## SrLi$_{2}$P$_{4}$O$_{12}$ (#1)
HSE06 hybrid DFT results
calculated E$_{g}$: 7.33 eV

## NiVO(AsO4) (C2/c)
r2SCAN+U results
calculated E$_{g}$: 1.25 eV

## RbTlPb2F6 (Pmc21)
r2SCAN+rVV10 results
calculated E$_{g}$: 3.57 eV

## molybdenum chromium nickel phosphide MoCrNi$_{2}$P$_{4}$ (#187)
r2SCAN meta-GGA results
calculated E$_{g}$: 0.00 eV

## Cs4HgF4 (I4/mmm)
HSE06 hybrid DFT results
calculated E$_{g}$: 2.98 eV

## tin chloride SnCl$_{2}$ (#14)
r2SCAN+rVV10 results
calculated E$_{g}$: 3.02 eV
measured: SnCl2 (Pnma): band gap = 3.9 eV

## CdBiSbO$_{6}$ (#149)
HSE06 hybrid DFT results
calculated E$_{g}$: 2.21 eV

## lithium copper indium selenide LiCuIn$_{2}$Se$_{4}$ (#82)
r2SCAN meta-GGA results
calculated E$_{g}$: 0.82 eV
measured: LiCuIn2Se4 (alloy, I-42d): band gap = 1.5 eV

## α-PbF$_{2}$ (#62)
G0W0 with spin-orbit coupling results
calculated E$_{g}$: 6.32 eV
measured: PbF2 (Fm-3m): band gap = 5.84 eV (298 K, reflectance)

## Ca-Au-In compound Ca$_{4}$Au$_{3}$In (#229)
r2SCAN meta-GGA results
calculated E$_{g}$: 0.00 eV

## LiGeTaO$_{5}$ (#9)
HSE06 hybrid DFT results
calculated E$_{g}$: 5.00 eV

## TiCs$_{2}$SiS$_{6}$ (#2)
HSE06 hybrid DFT results
calculated E$_{g}$: 1.29 eV